Computed values

compound	symmetry	system	lab value	method	remark	theoretical direct gap E_g,dir [eV]
Ge2BiSc3Te8	No. 6	-	-	r2SCAN	-	0.446
In4SbAs3	Pmm2	-	-	r2SCAN	doubtful: the gap is so narrow that the bands may be crossed or inverted	0.099
2H-SnS2	P-3m1	at 1.5 GPa	SnS2 (P-3m1) at ambient pressure: smallest direct gap = 2.88 eV (optical measurement)	GW (G₀W₀@PBE)	-	2.450
zinc-blende SiGe	No. 216	shear strain of +3.6% between the [110] and [001] directions	-	GW (G₀W₀@PBE)	-	2.208
Zr3Si5C8	P3m1	+2% uniaxial strain along [0001]	-	HSE06	-	1.485
ZnSn3O4	No. 107	-	-	PBE+D3(BJ)	-	1.881
Cs2O	R-3m	-3% uniaxial strain along [1-100]	unstrained Cs2O (R-3m): smallest direct gap = 2.2 eV (powder, 4.2 K, optical absorption)	PBEsol	-	0.981
tantalum pentoxide	No. 65	(100) biaxial strain, ε = +0.5%	unstrained Ta2O5 (Amm2): band gap = 4.0 eV (powder, diffuse reflectance)	HSE06@PBE	-	4.557
TiGeO4	Cmmm	-	-	PBEsol	-	1.211
Cd4Mg3ZnTe8	No. 119	at 0.5 GPa	-	HSE06@PBE	-	2.067
Sr4ZrSn3O12	No. 47	at 2 GPa	-	HSE03	-	3.761
brookite titanium dioxide	No. 61	under uniaxial strain of +3% in the [010] direction	unstrained TiO2 (brookite, Pbca): band gap = 3.2 eV (direct)	vdW-DF-C09	-	2.347